Calculated properties

LDA predicts that ZrTi4N5 (R-3m) (-0.8% biaxial strain in the (0001) plane) has a DOS within ~0.2 eV of EF of 0.391 states/eV per atom, a strain-induced change in total energy of 2.164 meV atom⁻¹ and an average in-plane normal stress (+ tensile, − compressive) of -4.465 GPa.
PBEsol gives InCuAgRh (Pmmm, No. 47) a DOS within ~0.2 eV of EF of 0.233 states/eV per atom and a mean Fermi velocity ⟨vF⟩ of 6.876 10⁵ m/s.
PBEsol gives CoGe (Pnma) a DOS within ~0.2 eV of EF of 0.826 states/eV per atom.
r2SCAN gives FeO (Fm-3m, No. 225) (ε_biax = +2% in the (001) plane) a DOS within ~0.2 eV of EF of 0.562 states/eV per atom, a mean Fermi velocity ⟨vF⟩ of 3.417 10⁵ m/s, a spin polarization near the Fermi level of -100 % and a largest local spin magnetic moment μ_spin of 3.666 μB. Measurements on FeO (Fm-3m) find an ordered moment of 4.03 μB (for Fe, for the composition Fe₀.₉₉O, at 8 K, by neutron diffraction, on a powder).
MS2 gives PbCaH4 (P-6m2, No. 187) a DOS within ~0.2 eV of EF of 0.051 states/eV per atom.
PBEsol predicts that fluorite PrO2 (Fm-3m) (at 12 GPa) has a DOS within ~0.2 eV of EF of 2.448 states/eV per atom, a mean Fermi velocity ⟨vF⟩ of 0.496 10⁵ m/s, a spin polarization near the Fermi level of 100 % and a largest local spin magnetic moment μ_spin of 1.096 μB. Measurements on PrO2 (Fm-3m) at ambient pressure find an ordered moment of 0.6 μB (for Pr, low temperature, approximate value).
PBE predicts that Mo5Nb2Ti (Cm, No. 8) (ε_biax = -2.4% in the (001) plane) has a DOS within ~0.2 eV of EF of 0.658 states/eV per atom, a strain-induced change in total energy of 22.18 meV atom⁻¹ and an average in-plane normal stress (+ tensile, − compressive) of -8.761 GPa.
PBE+D3(BJ) predicts that TiSSe (P3m1, No. 156) has a DOS within ~0.2 eV of EF of 0.263 states/eV per atom.
PBE gives Co2PdSi6 (P-3m1, No. 164) (ε_biax = -1.5% in the (10-10) plane) a DOS within ~0.2 eV of EF of 0.274 states/eV per atom.
PBE predicts that NiFeC2O6 (R-3, No. 148) (remark: not the ground state) has a DOS within ~0.2 eV of EF of 0.464 states/eV per atom, a spin polarization near the Fermi level of -100 % and a largest local spin magnetic moment μ_spin of 3.702 μB.
PBEsol gives a sheet of ReTe2 (remark: doubtful) a DOS within ~0.2 eV of EF of 0.702 states/eV per atom.
PBE gives B20 MnSi (P213) (-0.5% biaxial strain in the (001) plane) a DOS within ~0.2 eV of EF of 0.608 states/eV per atom, a spin polarization near the Fermi level of -53.05 %, a largest local spin magnetic moment μ_spin of 1.015 μB, a strain-induced change in total energy of 0.935 meV atom⁻¹ and an average in-plane normal stress (+ tensile, − compressive) of -2.245 GPa. Experimentally, unstrained MnSi (P213) has an ordered moment of 0.4 μB (for Mn, roughly, in the limit of 0 K).
PBEsol gives TiWAl6 (C2/m) a DOS within ~0.2 eV of EF of 0.238 states/eV per atom.
WC gives NiCoLa2 (R3m, No. 160) (under 4 GPa pressure) a DOS within ~0.2 eV of EF of 1.181 states/eV per atom.
LDA gives PdFe (R-3m, No. 166) a DOS within ~0.2 eV of EF of 0.940 states/eV per atom, a mean Fermi velocity ⟨vF⟩ of 3.636 10⁵ m/s, a spin polarization near the Fermi level of -69.00 % and a largest local spin magnetic moment μ_spin of 2.932 μB. Experiment gives PdFe (CuAu type, P4/mmm) an ordered moment of 2.9 μB (for Fe, ordered state).
LAK gives CuNiY2Mg (Cmmm, No. 65) a DOS within ~0.2 eV of EF of 0.669 states/eV per atom.
SCAN predicts that Co3Ru3TiTa (P4mm, No. 99) has a DOS within ~0.2 eV of EF of 1.106 states/eV per atom.
PBE predicts that CaMnN2 (P63/mmc) (remark: doubtful) has a DOS within ~0.2 eV of EF of 0.121 states/eV per atom and a spin polarization near the Fermi level of 29.70 %.
r2SCAN predicts that Al7Li (P-6m2, No. 187) has a DOS within ~0.2 eV of EF of 0.353 states/eV per atom.
GFN1-xTB (tight binding) gives ordered Si0.5Ge0.4Sn0.1 (R3m, No. 160) (ε_biax = +0.8% in the (0001) plane) a DOS within ~0.2 eV of EF of 0.066 states/eV per atom, a strain-induced change in total energy of 1.249 meV atom⁻¹ and an average in-plane normal stress (+ tensile, − compressive) of 1.091 GPa.
revPBE predicts that AlPtW6 (Pm-3, No. 200) (ε_biax = +1% in the (001) plane) has a DOS within ~0.2 eV of EF of 0.445 states/eV per atom.
r2SCAN predicts that TaTiCSn (Pmm2, No. 25) (under 10 GPa pressure) has a DOS within ~0.2 eV of EF of 0.489 states/eV per atom and a mean Fermi velocity ⟨vF⟩ of 3.860 10⁵ m/s.
rSCAN predicts that NiLaO3 (Pm-3m, No. 221) (under 3 GPa pressure) (remark: doubtful) has a DOS within ~0.2 eV of EF of 0.220 states/eV per atom.
r2SCAN gives AlPd (R-3m, No. 166) (in the unit cell of AuAl) a DOS within ~0.2 eV of EF of 0.367 states/eV per atom, a mean Fermi velocity ⟨vF⟩ of 8.433 10⁵ m/s, a G_Hill of 27.67 GPa, a Young's modulus E in the Hill approximation of 73.68 GPa, a C11 of 86.71 GPa and a C12 of 45.61 GPa.
PBE gives WB4 (Immm, No. 71) a DOS within ~0.2 eV of EF of 0.085 states/eV per atom.
PBEsol+D3(BJ) predicts that Au2C (P42/mnm, No. 136) has a DOS within ~0.2 eV of EF of 0.742 states/eV per atom.
r2SCAN+rVV10 gives Sn2SSe2Te (P3m1, No. 156) a DOS within ~0.2 eV of EF of 0.516 states/eV per atom.
LDA gives SnCuO2 (P4mm, No. 99) (remark: doubtful: it relaxed to a cell whose proportions differ from the given one's by over 8%) a DOS within ~0.2 eV of EF of 0.445 states/eV per atom and a mean Fermi velocity ⟨vF⟩ of 3.445 10⁵ m/s.
PBE gives HgNi3C (Pm-3m, No. 221) a DOS within ~0.2 eV of EF of 0.813 states/eV per atom, a G_Hill of 58.14 GPa, a Young's modulus E in the Hill approximation of 158.3 GPa, a C11 of 299.9 GPa, a C12 of 135.2 GPa and a C44 of 45.92 GPa.
PBEsol predicts that rock-salt YSb (Fm-3m, No. 225) (in the unit cell of YBi) has a DOS within ~0.2 eV of EF of 0.144 states/eV per atom.
PBE predicts that hexagonal NbB2 has a DOS within ~0.2 eV of EF of 0.357 states/eV per atom and a mean Fermi velocity ⟨vF⟩ of 8.038 10⁵ m/s.
PBEsol predicts that ordered Hf0.5Zr0.5C (R-3m, No. 166) (applied [1-100]–[11-20] shear of +3.38%) has a DOS within ~0.2 eV of EF of 0.150 states/eV per atom, a strain-induced change in total energy of 8.122 meV atom⁻¹, a shear component of the stress tensor of 6.120 GPa and a mean Fermi velocity ⟨vF⟩ of 5.841 10⁵ m/s.